Calculated properties

r²SCAN+U shifted to the HSE06 gap predicts that Sr₂NiTeO₆ in Fm-3m has a refractive index extrapolated to infinite wavelength of 1.94, a high-frequency dielectric constant of 3.77, a refractive index at a wavelength of 589 nm of 1.98, a constringence of 34, a photon energy at which the direct absorption coefficient reaches 1 μm⁻¹ of 4.50 eV and a calculated absorption onset energy minus bandgap of 0.91 eV.

r²SCAN+rVV10 shifted to the HSE06 gap gives ordered Ba₀.₅Ca₀.₅Te in R-3m a refractive index extrapolated to infinite wavelength of 2.39, a high-frequency dielectric constant of 5.71, a refractive index at a wavelength of 589 nm of 2.59, a Δn (long-wavelength limit) of 0.017, a birefringence value (Δn) at λ = 589 nm of 0.032 and a photon energy at which the direct absorption coefficient reaches 1 μm⁻¹ of 2.94 eV.

r²SCAN shifted to the HSE06 gap predicts that K₃Ac₂PuO₆ in C2/m has a refractive index extrapolated to infinite wavelength of 1.87, a high-frequency dielectric constant of 3.51, a refractive index at a wavelength of 589 nm of 1.93, a Δn (long-wavelength limit) of 0.114, a birefringence value (Δn) at λ = 589 nm of 0.146 and a photon energy at which the direct absorption coefficient reaches 1 μm⁻¹ of 2.70 eV.

r²SCAN shifted to the HSE06 gap gives SrNiN₃ in C2/m a refractive index extrapolated to infinite wavelength of 2.54, a high-frequency dielectric constant of 6.45, a refractive index at a wavelength of 589 nm of 3.26, a Δn (long-wavelength limit) of 1.324, a birefringence value (Δn) at λ = 589 nm of 1.813 and a photon energy at which the direct absorption coefficient reaches 1 μm⁻¹ of 2.05 eV.

r²SCAN+rVV10 shifted to the HSE06 gap predicts that Rb₂AcSbTe₄ in P2/m has a refractive index extrapolated to infinite wavelength of 2.87, a high-frequency dielectric constant of 8.25, a refractive index at a wavelength of 589 nm of 3.72, a Δn (long-wavelength limit) of 0.344, a birefringence value (Δn) at λ = 589 nm of 1.015 and a photon energy at which the direct absorption coefficient reaches 1 μm⁻¹ of 2.02 eV.

r²SCAN+U shifted to the HSE06 gap gives MnPaSbO6 in P-31c a refractive index extrapolated to infinite wavelength of 2.00, a high-frequency dielectric constant of 4.00, a refractive index at a wavelength of 589 nm of 2.05, a Δn (long-wavelength limit) of 0.148, a birefringence value (Δn) at λ = 589 nm of 0.157 and a constringence of 31.

r²SCAN+rVV10 shifted to the HSE06 gap gives Ge3Te2Se in Pmmn a refractive index extrapolated to infinite wavelength of 7.13, a high-frequency dielectric constant of 50.9, a refractive index at a wavelength of 589 nm of 4.20, a Δn (long-wavelength limit) of 0.997, a birefringence value (Δn) at λ = 589 nm of 1.064 and a photon energy at which the direct absorption coefficient reaches 1 μm⁻¹ of 0.65 eV.

r²SCAN shifted to the HSE06 gap predicts that Nb₄Rh₅As₅ in I-4 has a refractive index extrapolated to infinite wavelength of 4.08, a high-frequency dielectric constant of 16.6, a refractive index at a wavelength of 589 nm of 5.27, a Δn (long-wavelength limit) of 0.010, a birefringence value (Δn) at λ = 589 nm of 0.125 and a photon energy at which the direct absorption coefficient reaches 1 μm⁻¹ of 1.87 eV.

r²SCAN shifted to the HSE06 gap gives Li₆Si₂O₇ in P-42₁m a refractive index extrapolated to infinite wavelength of 1.58, a high-frequency dielectric constant of 2.49, a refractive index at a wavelength of 589 nm of 1.59, a Δn (long-wavelength limit) of 0.003, a birefringence value (Δn) at λ = 589 nm of 0.004 and a constringence of 72.

r²SCAN shifted to the HSE06 gap gives Na₂SiN₂ in Pbcn a refractive index extrapolated to infinite wavelength of 1.85, a high-frequency dielectric constant of 3.43, a refractive index at a wavelength of 589 nm of 1.89, a Δn (long-wavelength limit) of 0.130, a birefringence value (Δn) at λ = 589 nm of 0.136 and a constringence of 33.

r²SCAN+U+rVV10 shifted to the HSE06 gap predicts that NaTlMnBr6 in P312 has a refractive index extrapolated to infinite wavelength of 2.31, a high-frequency dielectric constant of 5.32, a refractive index at a wavelength of 589 nm of 2.47, a Δn (long-wavelength limit) of 0.005, a birefringence value (Δn) at λ = 589 nm of 0.288 and a photon energy at which the direct absorption coefficient reaches 1 μm⁻¹ of 1.51 eV.

r²SCAN shifted to the HSE06 gap gives CaZnH4 in Cmcm a refractive index extrapolated to infinite wavelength of 1.90, a high-frequency dielectric constant of 3.62, a refractive index at a wavelength of 589 nm of 1.96, a Δn (long-wavelength limit) of 0.086, a birefringence value (Δn) at λ = 589 nm of 0.098 and a constringence of 21.

r²SCAN+rVV10 shifted to the HSE06 gap gives C7H6O4 in P-1 a refractive index extrapolated to infinite wavelength of 1.81, a high-frequency dielectric constant of 3.26, a refractive index at a wavelength of 589 nm of 1.87, a Δn (long-wavelength limit) of 0.465, a birefringence value (Δn) at λ = 589 nm of 0.534 and a constringence of 15.

r²SCAN shifted to the HSE06 gap gives La₂GaSbO₇ in Imma a refractive index extrapolated to infinite wavelength of 2.00, a high-frequency dielectric constant of 3.98, a refractive index at a wavelength of 589 nm of 2.03, a Δn (long-wavelength limit) of 0.027, a birefringence value (Δn) at λ = 589 nm of 0.029 and a constringence of 37.

r²SCAN+rVV10 shifted to the HSE06 gap gives Na₂NpSnSe₄ in P2/m a refractive index extrapolated to infinite wavelength of 2.95, a high-frequency dielectric constant of 8.70, a refractive index at a wavelength of 589 nm of 2.78, a Δn (long-wavelength limit) of 0.708, a birefringence value (Δn) at λ = 589 nm of 0.072 and a photon energy at which the direct absorption coefficient reaches 1 μm⁻¹ of 0.94 eV.

r²SCAN+rVV10 shifted to the HSE06 gap gives Cs₂PdI₂Cl₄ in I4/mmm a refractive index extrapolated to infinite wavelength of 2.64, a high-frequency dielectric constant of 6.98, a Δn (long-wavelength limit) of 1.454, a birefringence value (Δn) at λ = 589 nm of 0.855, a photon energy at which the direct absorption coefficient reaches 1 μm⁻¹ of 1.80 eV and a calculated absorption onset energy minus bandgap of 0.28 eV.

r²SCAN shifted to the HSE06 gap gives Sr₄Ti₃O₁₀ in I4/mmm a refractive index extrapolated to infinite wavelength of 2.15, a high-frequency dielectric constant of 4.61, a refractive index at a wavelength of 589 nm of 2.22, a Δn (long-wavelength limit) of 0.021, a birefringence value (Δn) at λ = 589 nm of 0.022 and a constringence of 21. Experiment gives Sr4Ti3O10 (I4/mmm) an electronic permittivity of 4.7 (powder, infrared reflectivity fit).

r²SCAN+U+rVV10 shifted to the HSE06 gap gives MnNbOF5·4H2O in P21 a refractive index extrapolated to infinite wavelength of 1.56, a high-frequency dielectric constant of 2.42, a refractive index at a wavelength of 589 nm of 1.57, a Δn (long-wavelength limit) of 0.124, a birefringence value (Δn) at λ = 589 nm of 0.139 and a constringence of 43.

r²SCAN+rVV10 shifted to the HSE06 gap predicts that Ra₃TeSe₂ in P-3m1 has a refractive index extrapolated to infinite wavelength of 2.21, a high-frequency dielectric constant of 4.90, a refractive index at a wavelength of 589 nm of 2.36, a Δn (long-wavelength limit) of 0.006, a birefringence value (Δn) at λ = 589 nm of 0.004 and a constringence of 9.5.

r²SCAN+U shifted to the HSE06 gap predicts that KFeCl₃ in Pnma has a refractive index extrapolated to infinite wavelength of 1.76, a high-frequency dielectric constant of 3.10, a refractive index at a wavelength of 589 nm of 1.79, a Δn (long-wavelength limit) of 0.018, a birefringence value (Δn) at λ = 589 nm of 0.020 and a constringence of 35.

r²SCAN+rVV10 shifted to the HSE06 gap gives GePO₃F in P2₁/c a refractive index extrapolated to infinite wavelength of 1.69, a high-frequency dielectric constant of 2.86, a refractive index at a wavelength of 589 nm of 1.71, a Δn (long-wavelength limit) of 0.045, a birefringence value (Δn) at λ = 589 nm of 0.051 and a constringence of 42.

r²SCAN+rVV10 shifted to the HSE06 gap predicts that Li₂PbOsCl₈ in P-1 has a refractive index extrapolated to infinite wavelength of 2.08, a high-frequency dielectric constant of 4.34, a refractive index at a wavelength of 589 nm of 1.98, a Δn (long-wavelength limit) of 0.220, a birefringence value (Δn) at λ = 589 nm of 0.427 and a photon energy at which the direct absorption coefficient reaches 1 μm⁻¹ of 1.47 eV.

r²SCAN shifted to the HSE06 gap predicts that RbV₂AsO₈ in P-3 has a refractive index extrapolated to infinite wavelength of 1.91, a high-frequency dielectric constant of 3.63, a refractive index at a wavelength of 589 nm of 1.96, a Δn (long-wavelength limit) of 0.076, a birefringence value (Δn) at λ = 589 nm of 0.078 and a constringence of 24.

r²SCAN shifted to the HSE06 gap gives SrTcF₆ in R-3m a refractive index extrapolated to infinite wavelength of 1.61, a high-frequency dielectric constant of 2.58, a refractive index at a wavelength of 589 nm of 1.62, a Δn (long-wavelength limit) of 0.047, a birefringence value (Δn) at λ = 589 nm of 0.049 and a constringence of 59.

r²SCAN+rVV10 shifted to the HSE06 gap gives LiInCl₄ in C2/m a refractive index extrapolated to infinite wavelength of 1.80, a high-frequency dielectric constant of 3.25, a refractive index at a wavelength of 589 nm of 1.83, a Δn (long-wavelength limit) of 0.054, a birefringence value (Δn) at λ = 589 nm of 0.059 and a constringence of 37.

r²SCAN+rVV10 shifted to the HSE06 gap predicts that Cs2EuH4 in I4/mmm has a refractive index extrapolated to infinite wavelength of 1.81, a high-frequency dielectric constant of 3.28, a refractive index at a wavelength of 589 nm of 2.20, a Δn (long-wavelength limit) of 0.041, a birefringence value (Δn) at λ = 589 nm of 0.255 and a photon energy at which the direct absorption coefficient reaches 1 μm⁻¹ of 2.06 eV.

r²SCAN+U+rVV10 shifted to the HSE06 gap gives Tl2MoI2Cl4 in C2/m a refractive index extrapolated to infinite wavelength of 2.30, a high-frequency dielectric constant of 5.30, a refractive index at a wavelength of 589 nm of 2.42, a Δn (long-wavelength limit) of 0.089, a birefringence value (Δn) at λ = 589 nm of 0.108 and a photon energy at which the direct absorption coefficient reaches 1 μm⁻¹ of 1.60 eV.

r²SCAN+rVV10 shifted to the HSE06 gap predicts that CsK₂As in Fm-3m has a refractive index extrapolated to infinite wavelength of 2.53, a high-frequency dielectric constant of 6.42, a refractive index at a wavelength of 589 nm of 3.24, a photon energy at which the direct absorption coefficient reaches 1 μm⁻¹ of 1.77 eV, a calculated absorption onset energy minus bandgap of 0.03 eV and a photon energy at which the direct absorption coefficient reaches 10 μm⁻¹ of 2.08 eV.

r²SCAN+rVV10 shifted to the HSE06 gap gives PbSbF₇ in P-1 a refractive index extrapolated to infinite wavelength of 1.64, a high-frequency dielectric constant of 2.68, a refractive index at a wavelength of 589 nm of 1.66, a Δn (long-wavelength limit) of 0.022, a birefringence value (Δn) at λ = 589 nm of 0.023 and a constringence of 51.

r²SCAN shifted to the HSE06 gap predicts that BaSrZn2O2Se2 in P3m1 has a refractive index extrapolated to infinite wavelength of 2.18, a high-frequency dielectric constant of 4.75, a refractive index at a wavelength of 589 nm of 2.28, a Δn (long-wavelength limit) of 0.182, a birefringence value (Δn) at λ = 589 nm of 0.235 and a constringence of 15.

r²SCAN shifted to the HSE06 gap gives Cs₂BaCeO₄ in P2/m a refractive index extrapolated to infinite wavelength of 1.93, a high-frequency dielectric constant of 3.71, a refractive index at a wavelength of 589 nm of 1.98, a Δn (long-wavelength limit) of 0.121, a birefringence value (Δn) at λ = 589 nm of 0.135 and a constringence of 25.

r²SCAN shifted to the HSE06 gap + spin-orbit coupling gives LiTlGeF₆ in P312 a refractive index extrapolated to infinite wavelength of 1.53, a high-frequency dielectric constant of 2.34, a refractive index at a wavelength of 589 nm of 1.55, a Δn (long-wavelength limit) of 0.008, a birefringence value (Δn) at λ = 589 nm of 0.007 and a constringence of 43.